rock-salt barium monotelluride, (001) plane strained biaxially by -2%; PBEsol; hole mass (harmonic mean over directions) 0.341 m_e; shear modulus (Hill average) 19.15 GPa; Young's modulus (Hill average) 49.12 GPa; energy relative to the unstrained cell 10.61 meV/atom; mean in-plane stress, positive in tension -1.982 GPa
AgLaSb<sub>2</sub> (P4/nmm), under 8 GPa pressure; PBEsol; elastic constant C33 115.1 GPa; elastic constant C44 56.27 GPa; Poisson's ratio (Hill average) 0.301; longitudinal speed of sound in a polycrystal 4.382 km/s; transverse speed of sound in a polycrystal 2.338 km/s; elastic Debye temperature 272.5 K [experiment: AgLaSb2 (layered tetragonal Sb-square-net structure, P4/nmm) at ambient pressure: Debye temperature = 260 K (single crystal, calorimetric, relaxation calorimetry)]
Ca<sub>3</sub>AsCl<sub>3</sub> (Pm-3m); LDA; bulk modulus 47 GPa
Li<sub>2</sub>CN<sub>2</sub> (dilithium cyanamide) (I4/mmm), applied [100]–[001] shear of +5.4%; PET-MAD-S 1.6 (machine-learned potential); mean lattice thermal conductivity at 300 K 14.35 W/(m K); lattice thermal conductivity across the c axis at 300 K 16.15 W/(m K); lattice thermal conductivity along the c axis at 300 K 10.74 W/(m K); mean lattice thermal conductivity at 300 K with a single isotope of each element 14.60 W/(m K)
C11b PdTi<sub>2</sub>; PBEsol; lowest optical phonon at the zone centre (negative if imaginary) 157.0 cm⁻¹; resistivity from phonons at 300 K (in the basal plane) 13.87 μΩ cm; resistivity from phonons at 300 K (along c) 17.96 μΩ cm; electron-phonon coupling constant λ 0.284; electrons' mean free path at 300 K 7.986 nm
Zr<sub>3</sub>NbN<sub>4</sub> (P4/mmm); PBEsol; formation energy -1.74 eV per atom
TaSiC2 (P-4m2); PBEsol; elastic Debye temperature 396.9 K
A15 niobium-three-tin; LDA (remark: doubtful); density of states within about 0.4 eV of the Fermi level 1.068 states/eV per atom